Compound  Symmetry  System  Theory  Result  measured
NiRh₂Si₂Y  Imma, No. 74  -  r2SCAN  net moment 0.00 μB per atom  -
CaGaO(BO3)  Ccc2  -  HSE06  lattice thermal conductivity along a at 300 K by the Boltzmann equation in HSE06 3.38 W/(m K); lattice thermal conductivity along b at 300 K by the Boltzmann equation in HSE06 3.09 W/(m K); lattice thermal conductivity along c at 300 K by the Boltzmann equation in HSE06 4.08 W/(m K); free path beyond which half of the heat is carried at 300 K by the Boltzmann equation in HSE06 40.8 nm; mean lattice thermal conductivity with one isotope of each element at 300 K by the Boltzmann equation in HSE06 3.53 W/(m K); share of the heat-carrying phonons' scattering that is by four-phonon collisions at 300 K by the Boltzmann equation in HSE06 15.2 %  -
Mg3CdS4  Pmn21  temperature: 300, grain: 20  Boltzmann equation in r2SCAN  mean lattice thermal conductivity at 300 K by the Boltzmann equation in r2SCAN 8.67 W/(m K); lattice thermal conductivity in its worst direction at 300 K by the Boltzmann equation in r2SCAN 7.62 W/(m K); ratio of the best direction's lattice thermal conductivity to the worst's at 300 K by the Boltzmann equation in r2SCAN 1.22; mean width of the phonons, as a share of their frequency, at 300 K by the Boltzmann equation in r2SCAN 1.03 %; share of the lattice thermal conductivity that is tunnelling between modes at 300 K by the Boltzmann equation in r2SCAN 2.26 %; mean lattice thermal conductivity in r2SCAN at 300 K in grains of 20 nm 2.53 W/(m K)  -
Ag₂HgSnTe₄  I4̄2m, No. 121  temperature: 300  HSE06  share of the heat-carrying phonons' scattering that is by four-phonon collisions at 300 K by the Boltzmann equation in HSE06 31.5 %; free path beyond which half of the heat is carried at 300 K by the Boltzmann equation in HSE06 87.2 nm  -
AuSbTe  C2/c, No. 15  -  r2SCAN+rVV10  calculated least direct gap 0.52 eV  -
chalcopyrite silver thioaluminate  -  -  r2SCAN+rVV10  energy of formation -0.90 eV per atom  -
lead oxymolybdate  C2/m, No. 12  -  HSE06  calculated band gap 3.78 eV  band gap = 4.25 eV (single crystal, optical absorption edge)
DyBi2O4Br  P4/mmm  -  BSE on r2SCAN  linear dichroism of the O K edge 1.09 Mb; depth of the O K edge's first peak under the conduction band by the Bethe-Salpeter equation -1.4 eV  -